First-principles data

Compound, Symmetry, Case, Method, Remark, Result, experiment
Mo, Ibam, -, LDA, -, density of states within about 0.2 eV of the Fermi level 1.077 states/eV per atom, -
tetragonal NaTbO2, "I41/amd, tetragonal", "(001) biaxial strain, ε = -0.5%", HISS, -, net magnetic moment 1.50 μB per atom, -
tetragonal NaLiSe, "P4/nmm, tetragonal", -, rMS-RPBEl, -, volume 21.0 Å³ per atom, -
cubic NaLiO, "F-43m, cubic", -, rSCAN, -, calculated band gap 3.67 eV, -
SrNiGe, P4/nmm, -, LDA, -, density of states within about 0.2 eV of the Fermi level 0.808 states/eV per atom, -
tetragonal Zr3Pd2Zn, "P4mm, tetragonal", -, PBEsol, -, bulk modulus 136 GPa, -
tetragonal AuAgBi4, "P4/mmm, tetragonal", -, optB86b-vdW, -, density of states within about 0.2 eV of the Fermi level 0.321 states/eV per atom, -
hexagonal Sc5In, "P-62m, hexagonal", -, PBEsol, -, bulk modulus 62 GPa, -
tetragonal NdOF (neodymium oxyfluoride), "P4/nmm, tetragonal", -, MACE-MPA-0 (machine-learned potential), -, volume 13.4 Å³ per atom, NdOF (R-3m): volume = 14.74 Å³/atom (diffraction)
rhombohedral SnTe (tin telluride), "R-3m, rhombohedral", cell parameters taken from PtTe, rVV10, -, density of states within about 0.2 eV of the Fermi level 0.189 states/eV per atom; mean Fermi velocity 7.103 10⁵ m/s, -
K2NiF4-type Ba2ZrO4, -, uniaxially strained by +1% along [100], PET-MAD-S 1.6 (machine-learned potential), -, volume 17.0 Å³ per atom, unstrained Ba2ZrO4 (I4/mmm): volume = 17.16 Å³/atom (diffraction)
orthorhombic Li3RhO4, "Cmmm, orthorhombic", "(010) biaxial strain, ε = +1%", revPBE0, -, net magnetic moment 0.00 μB per atom, -
monoclinic ordered Sc0.75Al0.25N, "C2/m, monoclinic", "(001) biaxial strain, ε = -0.75%", r2SCAN, -, lattice constant a 10.23 Å; lattice constant b 3.090 Å; lattice constant c 5.435 Å; density 4.267 g/cm³; mean distance to the nearest neighbour 2.157 Å; shortest distance from N to its first shell of neighbours 2.109 Å, -
rhombohedral Mg3Zn4O7, "R3m, rhombohedral", "(0001) biaxial strain, ε = +1%", PBEsol, without LO-TO splitting, highest zone-center phonon frequency 636 cm⁻¹, -
tetragonal TaNi2B2, "I4/mmm, tetragonal", -, PBEsol, -, resistivity at 300 K 11.9 μΩ cm, -
orthorhombic WNb2VC4, "Pmm2, orthorhombic", -, LAK, -, density of states within about 0.2 eV of the Fermi level 0.702 states/eV per atom, -
trigonal Ti4V2CN, "P-3m1, trigonal", -, MS0, -, density of states within about 0.2 eV of the Fermi level 1.029 states/eV per atom, -
monoclinic Hf2Pt2Se7Te, "Pm, monoclinic", -, r²SCAN+D3(BJ), -, density of states within about 0.4 eV of the Fermi level 0.163 states/eV per atom, -
rock-salt SnSe, Fm-3m, +2.4% uniaxial strain along [110], PBEsol, -, lowest optical phonon at the zone centre (negative if imaginary) 23.22 cm⁻¹, -
cubic PdGaSn, "F-43m, cubic", cell parameters taken from PdAlSn, HSE03, without LO-TO splitting, highest zone-center phonon frequency 172 cm⁻¹, -
PbSnS2, Cm, -, AFQMC, -, cohesive energy 3.696 eV/atom, -
trigonal ordered Cd0.875Zn0.125S, "P3m1, trigonal", -, Stillinger-Weber (force field), -, volume 24.1 Å³ per atom, -
tetragonal ordered Mg0.5Cd0.5Te, "P-4m2, tetragonal", "(001) biaxial strain, ε = -1.5%", PBEsol, -, "energy relative to the unstrained cell 1.908 meV/atom; mean in-plane stress, positive in tension -0.585 GPa", -
Fr2KSbH2F4, I4/mmm, -, PET-MAD-S 1.6 (machine-learned potential), -, elastic constant C44 10.02 GPa; Poisson's ratio (Hill average) 0.249; longitudinal speed of sound in a polycrystal 3.074 km/s; transverse speed of sound in a polycrystal 1.777 km/s; elastic Debye temperature 209.4 K, -